DFT results

At the DFT (PBEsol) level, CoAl₆ in R3̄m (no spin) shows a volume of 15 Å³/atom.
At the DFT (PBEsol) level, MgTi₂C in R3̄m shows a lowest optical phonon at the zone centre (negative if imaginary) of 118.8 cm⁻¹.
According to DFT (PBEsol), GdOH in R3̄m (-1.5% biaxial strain in the (0001) plane) has a magnetic moment of 2.3 μB/atom.
At the rev-vdW-DF2 level, Nb₃SeS in Cmcm shows a volume of 19 Å³/atom.
According to PET-OMat-S (machine-learned potential), Hf₃TiFe₈ in R3m (remark: without LO-TO splitting) has a highest zone-center phonon of 355 cm-1.
At the DFT (PBEsol) level, Ti₃Au₃Zn₃Al₂Ga in P1̄ shows a volume of 15 Å³/atom.
At the r2SCAN meta-GGA level, Mn5Co in Pmmm (remark: doubtful: a missing or small moment may come from starting with too little spin, or none) shows a formation energy of 0.5 eV/atom.
According to r2SCAN meta-GGA, Mo₆Ni₇ in R3̄m (+3% uniaxial strain along [1-100]) has a density of states within about 0.4 eV of the Fermi level of 1.143 states/eV per atom, an energy relative to the unstrained cell of 7.844 meV/atom and a uniaxial stress, positive in tension of 7.301 GPa.
At the DFT-LDA level, Ag12CuIn3 in P4/mmm shows a density of states within about 0.4 eV of the Fermi level of 0.303 states/eV per atom.
According to r2SCAN meta-GGA, MnZnGa₄O₈ in F4̄3m (+1% biaxial strain in the (111) plane) has an electron effective mass of 0.25 m_e.
At the r2SCAN meta-GGA level, Ru2SiGe in P3m1 shows a formation energy of -0.4 eV/atom.
Experiment gives Li3NbO4 (C2/m) a volume of 9.39 Å³/atom (20 K, diffraction). At the DFT (PBEsol) level, Li3NbO4 in P2/c shows a volume of 9 Å³/atom.
At the PBEsol+D3(BJ) level, AsS in F4̄3m shows a density of states within about 0.2 eV of the Fermi level of 0.608 states/eV per atom and a mean Fermi velocity of 7.170 10⁵ m/s.
At the r2SCAN meta-GGA level, Nb₃Si₂ in P4/mbm (at 10 GPa) shows a change in volume of -4.394 %.
According to MACE-MPA-0+D3(BJ) (machine-learned potential), H₄Hg₂As₂BrCl in Pmm2 has a lowest optical phonon at the zone centre (negative if imaginary) of -123.8 cm⁻¹.
According to HSE06+BSE, MgInAlSe4 in I-4 has a refractive index at 589 nm with excitons of 2.709.